## Cu2MoSe4 in I-42m, No. 121, +1.2% shear strain between [100] and [001]
HSE06 hybrid DFT results
calculated minimum direct band gap: 1.809 eV
median energy of optical transitions: 4.184 eV

## FeGeRh2 in Fm-3m, No. 225
DFT-LDA results
total magnetic moment per atom: 0.84 Bohr magnetons per atom
expt.: FeGeRh2 (phase not stated): saturation moment per atom = 0.547 μB (77 K, in 3 kOe)

## Li3MgPt4Zn4 in Cm, No. 8
PET-OMat-S (machine-learned potential) results
formation enthalpy: -0.58 eV/atom

## NbSTe in Imma, No. 74
MACE-MPA-0 (machine-learned potential) results
formation enthalpy: -0.33 eV/atom

## CdHgZn2S4 in I-42m
MACE-MPA-0 (machine-learned potential) results
bulk modulus: 59 GPa

## Mo2W in P-1, No. 2, at 10 GPa
r2SCAN meta-GGA results
longest Mo–X distance (X = first-shell neighbor): 2.712 angstrom
ΔV/V: -3.175 %

## Hf2MgNi9 in P4/mmm, No. 123
PET-OMat-S (machine-learned potential) results
remark: without LO-TO splitting
highest optical phonon frequency at Γ: 336 cm^-1

## Cl7InSe in P1, No. 1, at 4 GPa
DFT-LDA results
calculated minimum direct band gap: 2.769 eV

## ordered CuZn0.5Cd0.5GaS3 in P1, No. 1, +2.4% biaxial strain in the (001) plane, other dimensions held
DFT-LDA results
hole eff. mass (directional harmonic avg.): 0.308 m₀

## Zr3W2 in I4/mmm, +1.6% uniaxial strain along [001], other dimensions held
BLYP results
DOS within ~0.2 eV of EF: 1.471 states/eV per atom

## CuO3V in Im-3, No. 204, -0.8% biaxial strain in the (111) plane
r2SCAN meta-GGA results
atomic volume: 9.3 Å³/atom

## ordered Ti0.5Hf0.5N in R-3m, No. 166, at 4 GPa
TM results
atomic volume: 10.4 Å³/atom

## KLiSn4Cl10 in I422
revTPSS results
remark: doubtful
hole eff. mass (directional harmonic avg.): 1.252 m₀

## ordered Mg0.5Cd0.5Te in Amm2, No. 38, +3% uniaxial strain along [010], other dimensions held
DFT (PBEsol) results
absorption edge at α = 10 μm⁻¹: 2.403 eV
R(589 nm): 27.33 %
n(589 nm): 3.175
extinction coefficient at 589 nm: 0.217
n(193 nm): 1.122
extinction coefficient at 193 nm: 2.381

## B20 CoSi in P213
MACE-MPA-0 (machine-learned potential) results
formation enthalpy: -0.61 eV/atom
expt.: formation enthalpy = -95 kJ/mol (give or take 0.021, at 298 K, by Knudsen effusion mass spectrometry)

## AsPZn in I212121, No. 24
PBEsol+D3 results
calculated minimum direct band gap: 1.314 eV